Benchmark for C8H8N2O4S2 (P21/c)

Volume
- calculated, r2SCAN+rVV10: 10.51 Å³/atom
- measured: 11.02 Å³/atom (293 K, diffraction)